Compound  Symmetry  System  observed  Theory  Result
fluorite-type SrF2  -  (110) biaxial strain, ε∥ = +2.4%, ε⊥ = 0  -  HSE06@PBE  theoretical band gap 8.8 eV
trigonal Cd4 S3 Se3 Zn2  P3m1  -  -  Stillinger-Weber (force field)  volume 24 Å³ per atom
rhombohedral Ag1 In1 Te2  R3m  (11-20) biaxial strain, ε∥ = +1.6%, ε⊥ = 0  unstrained Ag1 In1 Te2 (I-42d): band gap 1.03 eV  vdW-DF-cx  theoretical band gap 0.0 eV
tetragonal Ba2 O6 Pb1 Zr1  P4/mmm  (001) biaxial strain, ε∥ = +3%, ε⊥ = 0  -  PBE  mean in-plane stress, positive in tension 7.651 GPa